Computed values

In2GaAlS6 (space group P-6m2), at 2 GPa by PBE0@PBE -> calculated band gap 2.2 eV
LuScTa2O8 (space group No. 3), +0.8% biaxial strain in the (001) plane by MACE-MPA-0 (machine-learned potential) -> energy relative to the unstrained cell 1.282 meV/atom, mean in-plane stress, positive in tension 2.063 GPa
TaNiAl2 (space group No. 139) by PW91 -> density of states within about 0.2 eV of the Fermi level 0.823 states/eV per atom, mean Fermi velocity 2.668 10⁵ m/s
LaRuSi (space group No. 129), -4.5% biaxial strain in the (001) plane by DFT (PBEsol) -> density of states within about 0.2 eV of the Fermi level 0.863 states/eV per atom, energy relative to the unstrained cell 59.76 meV/atom, mean in-plane stress, positive in tension -8.782 GPa
Be7HgSe6Te2 (space group No. 38) by r²SCAN+D3(BJ) -> calculated smallest direct gap 2.260 eV
Ba2NI (space group No. 166) by DFT (PBE) (remark: without LO-TO splitting) -> highest zone-center phonon frequency 318 cm⁻¹
PdPtAsI (space group P3m1) by r2SCAN meta-GGA -> density of states within about 0.2 eV of the Fermi level 0.607 states/eV per atom, mean Fermi velocity 3.474 10⁵ m/s
NbW3Si4 (space group No. 25) by DFT (PBEsol) -> volume 15 Å³ per atom
MgTa2O6 (space group No. 113) by RPBE -> calculated band gap 3.3 eV [experiment: MgTa2O6 (P42/mnm): band gap = 4.28 eV (absorption edge in optical transmission)]
ordered NaFeP0.25As0.75 (space group No. 25) by PET-OMat-S (machine-learned potential) -> lowest optical phonon at the zone centre (negative if imaginary) 92.87 cm⁻¹
Nb3TiO8 (space group Cmmm) by DFT-LDA (remark: doubtful: it includes the strain energy of another functional's geometry) -> formation energy -3.1 eV per atom
ordered Mg0.5Zn0.5SiO3 (space group No. 146) by PBE+D3(BJ) -> mean electron effective mass 0.39 electron masses